At the r2SCAN level, Ge$_{2}$SnN$_{4}$ (Pm, monoclinic) shows a volume per atom of 13.8 Å^3/atom.

According to r2SCAN+D3(BJ)-ATM, wurtzite ZnO (P63mc) has a volume per atom of 11.7 Å^3/atom. When ZnO (P63mc) is measured, the volume is 11.90 Å³/atom (298 K, diffraction).

At the r2SCAN level, CaC2-type GdC$_{2}$ (remark: not the ground state) shows a volume per atom of 14.5 Å^3/atom.

According to PBE, TiSi$_{2}$O$_{6}$ (C222, orthorhombic) (pressurized to 12 GPa) has a volume per atom of 14.5 Å^3/atom.